Calculated properties

We ran PBE on a 2D form of Sn<sub>2</sub>Ge<sub>2</sub>SSe<sub>3</sub> [No. 6] (number of layers: 2) (remark: doubtful) and found that its electron affinity χ is 4.0 eV.

When Sn substituting for As in In4PAs2Sb [Amm2] (12.5% Sn) is calculated with PBE, the unit-cell edge length a is 4.430 Å, the b is 8.862 Å, the c lattice constant is 12.58 Å, the mean dopant–neighbour distance over the 4 closest atoms is 2.811 Å and the change in cell volume per atom is 1.279 %.

When the (001) facet of WMo [No. 74] (13.3 Å slab) is calculated with PET-OMat-S (machine-learned potential), the surface energy σ is 3.0 J/m^2.

When the (001) facet of YNbO<sub>4</sub> [No. 13] (10.5 Å slab) is calculated with PBE0@PBE, the calculated E<sub>g</sub>^dir is 6.340 eV. Experiment gives bulk YNbO4 (monoclinic fergusonite, C2/c) a band gap of 4.56 eV (powder, 300 K, diffuse reflectance).

We ran PBEsol+D3(BJ) on a sheet of Ga2SeS [P-3m1] (4 layers) and found that its E<sub>vac</sub> − E<sub>VBM</sub> is 5.3 eV.

We ran PBEsol on a (111) surface slab of Au (~12 Å thick, outermost Au replaced by Ag) and found that its electronic DOS in a window of about ±0.2 eV centered on the Fermi energy is 0.294 states/eV per atom.

We ran LDA on PbSnSe2 [R-3m] and found that its calculated energy gap between occupied and unoccupied states is 0.041 eV.

We ran HSE03 on a 2D form of As<sub>2</sub>Se<sub>3</sub> [No. 12] (number of layers: 3) and found that its electron affinity χ is 4.4 eV.

We ran MEAM (force field) on FePd [No. 194] and found that its softest optical mode frequency at q = 0 (negative if unstable) is 55.75 cm^-1.

When a neutral Cd vacancy in CdCl2-type CdBr2 [R-3m] (36-atom cell, Br-rich) is calculated with r2SCAN+D3(BJ) (remark: doubtful: it includes the strain energy of another functional's geometry), the ΔE<sub>f</sub> is 1.6 eV.

When the (10-10) facet of Mg<sub>2</sub>ZnO<sub>3</sub> [No. 164] (7.7 Å slab) is calculated with WC (remark: doubtful: it includes the strain energy of another functional's geometry), the surface energy σ is 2.8 J/m^2.

When the (10-10) facet of wurtzite GaSb [No. 186] (7.6 Å slab) is calculated with PBE, the surface energy σ is 0.4 J/m^2.

We ran PBEsol on the point defect As<sub>Ge</sub> (site 2 of 5) in Sn<sub>3</sub>Si<sub>2</sub>Ge<sub>5</sub> [No. 160] (doped with 20% arsenic) and found that its unit-cell edge length a is 4.244 Å, its c lattice constant is 49.82 Å, its mean dopant–neighbour distance over the 4 closest atoms is 2.500 Å and its change in cell volume per atom is 1.140 %.

We ran MACE-MPA-0 (machine-learned potential) on SnGeSb2Te5 [Cm] and found that its cell volume per atom is 34 A^3/atom.

We ran rev-vdW-DF2 on the point defect H<sub>i</sub><sup>0</sup> in Pt<sub>2</sub>SSe<sub>2</sub>Te [No. 6] (relative to the pure elements, supercell of 24 atoms) (remark: doubtful: it includes the strain energy of another functional's geometry) and found that its ΔE<sub>f</sub> is 0.9 eV.

We ran PBEsol on the (11-20) facet of Cd<sub>3</sub>ZnS<sub>2</sub>Se<sub>2</sub> [No. 160] (10.3 Å slab) and found that its E<sub>vac</sub> − E<sub>VBM</sub> is 5.8 eV.

When the point defect V<sub>O</sub><sup>0</sup> in LaOI [No. 129] (relative to the pure elements, supercell of 24 atoms) is calculated with PBEsol, the ΔE<sub>f</sub> is 6.6 eV.

We ran PBE0@PBE on LiF [No. 225] and found that its calculated largest energy gap near the Fermi level is 12.26 eV and its calculated energy gap between occupied and unoccupied states is 12.26 eV. Experiment gives it a band gap of 13.7 eV (single crystal, direct).

We ran AM05 on the (100) facet of LaMnSi [No. 129] (10.0 Å slab) (remark: doubtful: it includes the strain energy of another functional's geometry) and found that its surface energy σ is 1.4 J/m^2.

When BN [Fmm2] is calculated with TPSS (remark: doubtful: it includes the strain energy of another functional's geometry), the formation energy per atom is -1.2 eV/atom. When BN (phase not stated) is measured, the formation enthalpy is -252.4 kJ/mol (298 K).

When TaWSi4 [Cmmm] is calculated with optB86b-vdW (remark: doubtful: it includes the strain energy of another functional's geometry), the formation energy per atom is -0.4 eV/atom.

When In<sub>3</sub>Al<sub>3</sub>As<sub>2</sub>Sb<sub>4</sub> [No. 8] is calculated with r2SCAN (remark: doubtful: it includes the strain energy of another functional's geometry), the formation energy per atom is -0.3 eV/atom.

We ran PBEsol on O substituting for N (next to 6 Hf) in Hf3Zr2N5 [C2/m] (1 in 15) and found that its electronic DOS in a window of about ±0.4 eV centered on the Fermi energy is 0.320 states/eV per atom.

When Ga<sub>2</sub>Al<sub>3</sub>P<sub>3</sub>As<sub>2</sub> [No. 8] is calculated with PET-OMAD-S (machine-learned potential), the Voigt–Reuss–Hill shear modulus is 40.27 GPa and the E<sub>VRH</sub> is 102.4 GPa.